Calculated properties

r²SCAN predicts that Ca3Fe2MnO8 (P2_1) has a net magnetization of 0.00 Bohr magnetons per atom. PBEsol gives L10 NiFe (P4/mmm) a net magnetization of 1.58 Bohr magnetons per atom. When NiFe (alloy, Fm-3m) is measured, the saturation moment per atom is 1.64 μB (magnetic induction). PBE predicts that SrZrNi10 (P6/mmm) has a net magnetization of 0.24 Bohr magnetons per atom. PBEsol gives Mn2NiNbO6 (R3) (remark: not the ground state) a net magnetization of 0.90 Bohr magnetons per atom. LDA predicts that vanadium diselenide (P-3m1) (remark: doubtful) has a net magnetization of 0.00 Bohr magnetons per atom. PBE predicts that Zr2NbCo (I-42m) has a net magnetization of 0.00 Bohr magnetons per atom. r²SCAN predicts that Co2ZnO3 (C2/m) (spins ferromagnetic) has a net magnetization of 1.00 Bohr magnetons per atom. PW91 predicts that an isolated sheet of V3Se4 has a net magnetization of 0.92 Bohr magnetons per atom. PBEsol predicts that LaCrGe3 (P6_3/mmc) (uniaxial strain ∥ [11-20]: +3%, transverse dimensions constant) has a net magnetization of 0.28 Bohr magnetons per atom. In the lab, unstrained LaCrGe3 (hexagonal, P63/mmc) shows a saturation moment per atom of 0.25 μB. r²SCAN predicts that AuCoAs (P-62m) (at p = 2.5 GPa) has a net magnetization of 0.55 Bohr magnetons per atom. PBEsol gives Cu2CdSnO4 (P-3m1) (+2.4% biaxial strain in the (0001) plane) (remark: doubtful) a net magnetization of 0.08 Bohr magnetons per atom. MS2 predicts that VNbO4 (I4_1md) has a net magnetization of 0.33 Bohr magnetons per atom.